Formula	Space group	Case	measured	Functional	Remark	Result
Be3CdTe7Zn3	No. 160	-	-	HSE06	doubtful: it includes the strain energy of another functional's geometry	heat of formation -0.50 eV/atom
Pd2InAl	P4/mmm	-	-	MACE-MPA-0 (machine-learned potential)	-	frequency of the lowest Γ-point optical mode (negative values denote imaginary frequencies) 74.65 cm⁻¹
Br2I4InK2Sc	No. 2	-	-	PBEsol	-	bulk modulus B 15 GPa
Pd4Te7Se	P3m1	-	-	mBEEF	-	average volume per atom 23.3 A^3/atom
CGaNb2 MAX phase	-	+1.5% biaxial strain parallel to (0001), zero out-of-plane strain	-	HISS	-	electronic DOS in a window of about ±0.2 eV centered on the Fermi energy 0.338 states/eV per atom; E_strained − E_unstrained 9.013 meV/atom; mean in-plane normal stress in the tension-positive convention 6.144 GPa
AlCoMoNi	No. 47	-	-	PBEsol	-	heat of formation -0.10 eV/atom
GaMnO8P2	No. 5	-	-	HSE06	without LO-TO splitting	highest optical phonon frequency at Γ 1196 cm⁻¹
AuSiSr2	No. 38	-	-	r2SCAN	-	crystal density 5.683 g/cm³; mean nearest-neighbour distance 2.852 angstrom; unit-cell parameter a 4.539 angstrom; b 4.816 angstrom; unit-cell parameter c 10.70 angstrom; average nearest-neighbor distance at the 2-coordinate Au site 2.515 angstrom
As2Ge2S5	No. 164	-	-	revTPSS	doubtful: it includes the strain energy of another functional's geometry	heat of formation -0.14 eV/atom
AlMn	No. 123	at 15 GPa	-	HISS	doubtful	average volume per atom 13.2 A^3/atom
BaSe3	No. 113	at 1 GPa	BaSe3 (P-421m) at ambient pressure: band gap = 1.6 eV (powder, optical absorption edge)	PBEsol	-	calculated energy gap 0.95 eV
TaSi2C3	P3m1	+2% uniaxial strain along [0001]	-	MACE-MPA-0 (machine-learned potential)	-	frequency of the lowest Γ-point optical mode (negative values denote imaginary frequencies) 111.8 cm⁻¹
AuCuSc	No. 123	-	-	r2SCAN	-	unit-cell parameter a 3.413 angstrom; unit-cell parameter c 8.557 angstrom; crystal density 10.18 g/cm³; mean nearest-neighbour distance 2.765 angstrom; average distance from Cu to its 10 nearest neighbors 2.790 angstrom
beta-NOTa	No. 14	-	-	HSE06	doubtful: it includes the strain energy of another functional's geometry	heat of formation -2.06 eV/atom
La4Li2Pd3Pt3	No. 139	-	-	HSE06	-	electronic DOS in a window of about ±0.4 eV centered on the Fermi energy 0.340 states/eV per atom
NaSr2NSe	P4/mmm	-	-	PBEsol	doubtful: two programs disagree under PBEsol; without LO-TO splitting	highest optical phonon frequency at Γ 450 cm⁻¹
F4InY	No. 15	-	-	r2SCAN+rVV10	-	heat of formation -3.54 eV/atom
S2Sc2Se	No. 166	-	-	rVV10	-	frequency of the lowest Γ-point optical mode (negative values denote imaginary frequencies) 79.27 cm⁻¹
RbS2Y	No. 194	(10-10)-plane biaxial strain: +2.25%	-	WC	-	E_strained − E_unstrained 7.650 meV/atom; mean in-plane normal stress in the tension-positive convention 1.973 GPa
BiCd2GaO6	No. 146	-	-	PBEsol	-	bulk modulus B 146 GPa
cubic Al3Ti	-	+0.5% [110] uniaxial strain	-	HSE06	-	average volume per atom 15.5 A^3/atom
Ag2BaS4Si	No. 23	-	-	r2SCAN	without LO-TO splitting	highest optical phonon frequency at Γ 510 cm⁻¹
O4Pb3	No. 55	[010] axis strained by +4.5%, remaining dimensions unchanged	-	r2SCAN	-	calculated smallest direct gap 1.822 eV
La2PdZnAs2O2	P-4m2	-	-	MS-B86bl	-	calculated energy gap 0.00 eV